DFT results

tungsten trioxide in P6, #168; HSE06 hybrid DFT; theoretical band gap 3.58 eV [measured: WO3 (P21/c): band gap 2.8 eV (approximate)]
Ir$_{4}$Ge$_{5}$Te$_{3}$ in P1, #1; r2SCAN+rVV10; volume 19.6 A^3/atom
TiO2-II in Pbcn; r2SCANh; volume 10.1 A^3/atom [measured: TiO2 (P42/mnm): volume 10.41 Å³/atom (diffraction)]
MoBSe3 in P-3m1; r2SCAN+rVV10; bulk elastic modulus 50 GPa
IrSi3As3 in Cmc21; r2SCAN meta-GGA; density 6.35 g/cm³; formation energy with respect to competing phases 29 meV/atom; E$_{coh}$ per atom 4.57 eV per atom
α-magnesium antimonide; phonons at Γ and the response to a field (r2SCAN+rVV10); total (electronic + ionic) dielectric constant passed to AMSET 25.2; effective polar-optical-phonon (POP) energy 26 meV
Li$_{3}$GeSb$_{3}$Te$_{7}$ in R3m, #160; r2SCAN meta-GGA; shear modulus G 18 GPa; E-modulus 47 GPa
Ga$_{2}$SnTe in I$\bar{4}$2d, #122, (102) slab; r2SCAN+rVV10; surface energy σ 0.65 J/m²
gold(I) iodide in P4/nmm, #129; HSE06 with spin-orbit coupling; theoretical band gap 0.67 eV
ordered NaMg$_{0.5}$Zn$_{0.5}$P in P$\bar{6}$m2, #187; r2SCAN meta-GGA; theoretical direct gap E$_{g}$^dir 1.50 eV
MoAlGe$_{2}$ in P4$_{2}$/mnm, #136; r2SCAN meta-GGA; bulk elastic modulus 117 GPa
bismuth oxide in R$\bar{3}$c, #167; r2SCANh; magnetization M 0.00 μB per atom